{"formula": "AuSnSb", "sg": "C2", "xc": "WC", "remark": "doubtful: it includes the strain energy of another functional's geometry", "formation energy [eV per atom]": -0.07}
{"formula": "Co₂PdFe₂", "sg": "C2/m, No. 12", "xc": "optPBE-vdW", "remark": "doubtful: it includes the strain energy of another functional's geometry", "formation energy [eV per atom]": 0.05}
{"formula": "Ti2TaAl", "sg": "P4/mmm", "xc": "LDA", "remark": "doubtful: it includes the strain energy of another functional's geometry", "formation energy [eV per atom]": -0.21}
{"formula": "ordered CuAl₀.₅In₀.₅O₂", "sg": "R3̄m, No. 166", "xc": "PBEsol", "formation energy [eV per atom]": -1.54}
{"formula": "Y2CN2O2", "sg": "P-3m1", "xc": "LDA", "formation energy [eV per atom]": -2.59}
{"formula": "ZrSn2PtSe8", "sg": "P2/m", "xc": "r2SCAN+D3(BJ)", "formation energy [eV per atom]": -0.67}
{"formula": "SrPdCu₄", "sg": "P6̄m2, No. 187", "xc": "AM05", "remark": "doubtful: it includes the strain energy of another functional's geometry", "formation energy [eV per atom]": -0.15}
{"formula": "In₂Si₅", "sg": "R3̄m, No. 166", "xc": "PBEsol", "formation energy [eV per atom]": 0.32}
{"formula": "Tl₂TeCl₄Br₂", "sg": "I4/mmm, No. 139", "xc": "PET-OMAD-S (machine-learned potential)", "formation energy [eV per atom]": -0.78}
{"formula": "InPS₂Se₂", "sg": "P1, No. 1", "xc": "r2SCAN", "formation energy [eV per atom]": -0.44}
{"formula": "LaMn₂SiN", "sg": "Cmcm, No. 63", "xc": "PBEsol", "formation energy [eV per atom]": -0.83}
{"formula": "NdSH", "sg": "P4/nmm, No. 129", "xc": "r2SCAN", "formation energy [eV per atom]": -1.75}
{"formula": "Y₃Ni₃Zn₂N₂", "sg": "R3̄m, No. 166", "xc": "HSE06", "remark": "doubtful: it includes the strain energy of another functional's geometry", "formation energy [eV per atom]": -0.44}
{"formula": "AlMo3", "sg": "Immm", "xc": "MACE-MPA-0 (machine-learned potential)", "formation energy [eV per atom]": -0.11}
{"formula": "IrGe", "sg": "P6₃mc, No. 186", "xc": "RPA@r2SCAN", "formation energy [eV per atom]": 0.35, "lab value": "IrGe (Pnma): formation enthalpy = -66.2 kJ/mol (by direct synthesis calorimetry)"}
{"formula": "ordered V₃Sn₀.₅Ge₀.₅", "sg": "Pm3̄, No. 200", "xc": "r2SCAN", "formation energy [eV per atom]": -0.23}